vdW-DF-C09 run on cubic spinel Zn2GeO4 (space group Fd-3m) finished: average volume per atom = 10.5 A^3/atom [experiment: Zn2GeO4 (R-3): volume 13.41 Å³/atom (diffraction)]
r2SCAN meta-GGA run on MgHgSe2 (space group Cm) finished: average volume per atom = 27.9 A^3/atom
r2SCAN+rVV10 run on monoclinic Al2GaIn3P6 (space group Cm, #8) finished: average volume per atom = 22.8 A^3/atom
DFT (PBEsol) run on orthorhombic CoFePt (space group Imm2, #44) finished: average volume per atom = 12.4 A^3/atom